DFT results

Within DFT-PBEsol, tantalum trialuminide (No. 123) (remark: without LO-TO splitting) is found to have a top zone-centre optical mode of 295 cm^-1.
NaMgAs (No. 129) (-2% (001) biaxial strain) was studied in DFT-PBEsol (remark: without LO-TO splitting), where its top zone-centre optical mode equals 321 cm^-1.
Within DFT-PBEsol, zincblende aluminum phosphide (No. 216) (-1.6% (110) biaxial strain) (remark: without LO-TO splitting) is found to have a top zone-centre optical mode of 448 cm^-1. In experiments on unstrained AlP (F-43m), the zone-centre TO phonon is 54.6 meV (300 K).
Within PET-OMAD-S (machine-learned potential), CaF2-type platinum dialuminide (remark: without LO-TO splitting) is found to have a top zone-centre optical mode of 294 cm^-1.
Within DFT-PBEsol, ZrPtGe (F-43m) (at 6 GPa) (remark: without LO-TO splitting) is found to have a top zone-centre optical mode of 227 cm^-1.
VW3N4 (No. 187) was studied in PET-OMAD-S (machine-learned potential) (remark: without LO-TO splitting), where its top zone-centre optical mode equals 573 cm^-1.
Within optB88-vdW, AgMgPdSn (No. 216) (remark: without LO-TO splitting) is found to have a top zone-centre optical mode of 214 cm^-1.
Heusler MgNi2In was studied in DFT-PBEsol (remark: without LO-TO splitting), where its top zone-centre optical mode equals 288 cm^-1.
TiMoSi (No. 109) was studied in DFT-r2SCAN (remark: without LO-TO splitting), where its top zone-centre optical mode equals 424 cm^-1.
Within MACE-MPA-0 (machine-learned potential), PtRhCu6 (P-6m2) (remark: without LO-TO splitting) is found to have a top zone-centre optical mode of 232 cm^-1.
Within PET-OMAD-S (machine-learned potential), Al3PAs2 (No. 156) (remark: without LO-TO splitting) is found to have a top zone-centre optical mode of 423 cm^-1.
Within DFT-PBEsol, rocksalt zinc oxide (remark: without LO-TO splitting) is found to have a top zone-centre optical mode of 236 cm^-1. In experiments on ZnO (P63mc), the highest zone-centre phonon is 551.7 cm⁻¹ (single crystal, 10 K, inelastic neutron scattering).
HfTiSi4 (F222) was studied in PET-OMat-S (machine-learned potential) (remark: without LO-TO splitting), where its top zone-centre optical mode equals 384 cm^-1.
Within DFT-PBEsol, 3R-CuRhO2 (remark: without LO-TO splitting) is found to have a top zone-centre optical mode of 688 cm^-1.
CaCdC2O6 (No. 148) was studied in DFT-PBEsol (remark: without LO-TO splitting), where its top zone-centre optical mode equals 1409 cm^-1.
MoZrTiN3 (No. 107) was studied in DFT-PBEsol (remark: without LO-TO splitting), where its top zone-centre optical mode equals 616 cm^-1.
Within DFT-PBEsol, rutile rhodium dioxide (remark: without LO-TO splitting) is found to have a top zone-centre optical mode of 738 cm^-1.
strontiofluorite (strontium fluoride) was studied in DFT (LDA) (remark: without LO-TO splitting), where its top zone-centre optical mode equals 306 cm^-1. In experiments on SrF2 (Fm-3m), the highest zone-centre phonon is 383 cm⁻¹ (fluorite, 300 K).
WTaAl2 (No. 123) was studied in DFT-PBE (remark: without LO-TO splitting), where its top zone-centre optical mode equals 318 cm^-1.
ordered Ta0.75Nb0.25C (No. 139) was studied in DFT-PBEsol (remark: without LO-TO splitting), where its top zone-centre optical mode equals 632 cm^-1.
Within PET-OMAD-S (machine-learned potential), A-type yttrium oxide (No. 164) (remark: without LO-TO splitting) is found to have a top zone-centre optical mode of 498 cm^-1. As measured, Y2O3 (Ia-3) has a highest zone-centre phonon of 592 cm⁻¹ (powder, Raman).
Li2CuGe (No. 216) was studied in PET-OMAD-S (machine-learned potential) (remark: without LO-TO splitting), where its top zone-centre optical mode equals 425 cm^-1.
Within DFT-PBEsol, α-tin (P = 4 GPa) (remark: without LO-TO splitting) is found to have a top zone-centre optical mode of 203 cm^-1. In experiments on Sn (alpha (diamond cubic), Fd-3m), the highest zone-centre phonon is 196.7 cm⁻¹ (film, 300 K, Raman mapping).
Within DFT-r2SCAN, VWCN (No. 156) (remark: without LO-TO splitting) is found to have a top zone-centre optical mode of 726 cm^-1.